Simulation summary

LDA gives the (311) surface of CeN (Fm-3m) a surface energy of 1.7 J/m2.
r2SCAN+U predicts that MnNi$_{3}$Mg$_{3}$O$_{8}$ (R$\bar{3}$m) has a shear modulus of 104 GPa and a Young's modulus of 259 GPa.
the RPA on formation and cohesion (on r2SCAN's orbitals) gives ZnHf$_{2}$C (Cmcm) a cohesive energy by the RPA of 5.86 eV per atom and a formation energy by the RPA of -0.634 eV per atom.
r2SCAN+rVV10 predicts that lutetium metaphosphate (Cc) has a volume of 14 Å³/atom. In experiments on LuP3O9 (R-3), the volume is 14.67 Å³/atom (100 K, diffraction).
HSE06 predicts that calcium hydroxychloride (P6$_{3}$mc) has a computed least direct gap of 6.98 eV.
HSE06 gives orthorhombic MoCaO$_{3}$ a computed band gap of 1.2 eV.
r2SCAN+rVV10 predicts that Zn$_{4}$RhGd (P$\bar{6}$m2) has a volume of 17 Å³/atom.
HSE06 gives orthorhombic perovskite VScO$_{3}$ a computed least direct gap of 2.77 eV, a density of 4.66 g/cm³ and an energy above competing phases of 49 meV/atom.
r²SCAN predicts that Sc2Ge2O7 (Fd-3m) has an energy of formation of -2.8 eV/atom.
PBEsol+DMFT at 600 K with a fixed double counting gives GaZnCo (P4/nmm) (double counting: fixed, bands: pbesol, kelvin: 600) a magnetic ions' share of the states at the poorer edge of the gap by DMFT, taken as 0 if there is no gap or a wide band sets it of 0.00 %.
r2SCAN+rVV10 predicts that InBiTe (Pnma) has a bulk modulus of 25 GPa.
LDA gives the (331) surface of ScAu2Al (Fm-3m) a surface energy of 1.4 J/m2.
AFQMC on cohesion (against r2SCAN) gives chalcopyrite magnesium silicon phosphide (I$\bar{4}$2d) a correction by AFQMC to the cohesive energy of 0.05 eV per atom.
r2SCAN+rVV10 gives CaLi$_{2}$I$_{4}$ (C2/m) a net moment of 0.0 μB/atom.
r²SCAN predicts that Hg$_{3}$K$_{2}$F$_{8}$ (C2/m) has an energy of formation of -2.0 eV/atom.
r²SCAN gives Nd2Os2Ga (Immm) a bulk modulus of 111 GPa.